{"compound": "C6NH6Br3", "space_group": "P21/m", "method": "HSE06@PBE", "calculated largest spacing between adjacent energy levels near the Fermi level [eV]": 4.508, "calculated E_gap (HOMO-LUMO) [eV]": 4.508}
{"compound": "Hf2Zr2C3 (001) surface", "space_group": "P-1", "system": "11.2 Å film", "method": "DFT (PBEsol)", "surface energy [J/m^2]": 2.20}
{"compound": "MnIr5Sn6", "space_group": "P-62m", "system": "close pair", "method": "DFT (r2SCAN)", "closest separation of the Mn atom pair [Å]": 2.776}
{"compound": "W2HfTiSi2Ge6", "space_group": "C2", "method": "revTPSS", "optical reflectivity at a wavelength of 589 nm [%]": 54.03, "index of refraction n for 589 nm light": 4.383, "absorption index k at 589 nm": 3.026, "index of refraction n for 193 nm light": 1.743, "absorption index k at 193 nm": 3.490}
{"compound": "Ta6Zn7", "space_group": "R-3m", "method": "DFT (r2SCAN)", "a [Å]": 5.016, "unit-cell parameter c [Å]": 27.30, "lab value": "a = 5.035, c = 27.528 Å (cell quoted from ICSD entry 652935)"}
{"compound": "CeSiO4", "space_group": "I41/amd", "system": "(110) surface, 9.9 Å film", "method": "HSEsol", "calculated smallest valence-to-conduction band gap at the same k-point [eV]": 3.397}
{"compound": "Mg4ZnS4Se", "space_group": "Cm", "method": "HLE17", "reciprocal of the direction-averaged inverse hole effective mass [m₀]": 0.591}
{"compound": "CsYIn2Br6", "space_group": "R3", "system": "neutral Y-on-In antisite (site 2 of 2), 30-atom cell", "method": "DFT (PBEsol)", "calculated largest spacing between adjacent energy levels near the Fermi level [eV]": 2.021, "calculated E_gap (HOMO-LUMO) [eV]": 0.073}
{"compound": "Rh5Pt3", "space_group": "P4/mmm", "system": "(110) surface, 3.8 Å film", "method": "optB88-vdW", "work function Φ [eV]": 5.84}
{"compound": "La5Ga2Sn", "space_group": "I4/mcm", "system": "neutral Ga-on-La antisite (14-fold site), 32-atom cell", "method": "DFT (r2SCAN)", "mean outward relaxation of the nearest neighbours around the defect [Å]": -0.027, "largest host-atom relaxation distance [Å]": 0.259}
{"compound": "ZrTeS2", "space_group": "Pm", "method": "HSE06+D3(BJ)", "calculated VBM–CBM gap [eV]": 0.00}
{"compound": "Hf3Ti2S5Se5", "space_group": "Cm", "method": "rVV10", "enthalpy of formation [eV per atom]": -1.38}
{"compound": "YbCuAl2", "space_group": "C2/m", "method": "r2SCAN+SOC", "remark": "doubtful: the average over energy may be far from the value at the Fermi level itself, and can even change the other way", "density of states N(E) averaged over approximately EF ± 0.4 eV [states/eV per atom]": 2.401}
{"compound": "TiPt7 (100) surface", "space_group": "I4/mmm", "system": "7.8 Å film", "method": "hybrid DFT (HSE06)", "work function Φ [eV]": 5.17}
{"compound": "Cs2HOCl", "system": "film with its surfaces parallel to the (010) planes, about 9 Å thick (on the ordered crystal's own axes)", "method": "hybrid DFT (HSE06)", "E_vac − E_CBM [eV]": 0.98}
{"compound": "SrCaGe (110) surface", "space_group": "F-43m", "system": "13.0 Å film", "method": "PBEsol+D3(BJ)", "E_vac − E_CBM [eV]": 2.27}
{"compound": "BaMg5Au2", "space_group": "Immm", "system": "indium atom occupying a magnesium lattice site (InMg) (2-fold site), 1 in 20", "method": "DFT (r2SCAN)", "substitutional energy [eV]": -0.24}
{"compound": "CuZn2Al", "space_group": "Pmmn", "system": "(100) surface, 6.4 Å film", "method": "hybrid DFT (HSE06)", "density of states N(E) averaged over approximately EF ± 0.2 eV [states/eV per atom]": 0.254}
{"compound": "Zr3CN2", "space_group": "P-6m2", "method": "BEEF-vdW", "density of states N(E) averaged over approximately EF ± 0.4 eV [states/eV per atom]": 0.267}
{"compound": "Li2MnF5", "space_group": "C2/c", "system": "neutral fluorine vacancy (VF) (next to 3 Li and 1 Mn), 32-atom cell, from the pure elements", "method": "r2SCAN+rVV10", "formation energy E_f [eV]": 4.07}
{"compound": "TiTa4NbC6", "space_group": "P3m1", "system": "neutral C vacancy (site 1 of 6), 48-atom cell", "method": "DFT (PBEsol)", "density of states N(E) averaged over approximately EF ± 0.4 eV [states/eV per atom]": 0.317}
{"compound": "NaNb3O8 (sodium triniobate)", "space_group": "Pmmn", "system": "tantalum atom occupying a niobium lattice site (TaNb) (4-fold site), 1 in 12", "method": "MACE-MPA-0+D3(BJ) (machine-learned potential)", "substitutional energy [eV]": -1.04}
{"compound": "TaWMo4RuIr", "space_group": "Pmm2", "method": "DFT (PBEsol)", "density of states N(E) averaged over approximately EF ± 0.4 eV [states/eV per atom]": 1.010, "Voigt–Reuss–Hill shear modulus [GPa]": 120.6, "Hill Young's modulus EH [GPa]": 318.4, "highest phonon frequency at q = 0 for the cell used in the calculation [cm^-1]": 276.2, "alloy formation enthalpy from the Pmmm parent compounds W2Mo4RuIr and Ta2Mo4RuIr [meV per atom]": -3.800, "νH": 0.320}
{"compound": "W2S2SeTe", "space_group": "Cm", "system": "sheet, 1 layer", "method": "DFT (r2SCAN)", "remark": "doubtful: it includes the strain energy of another functional's geometry", "enthalpy of formation [eV per atom]": -0.59}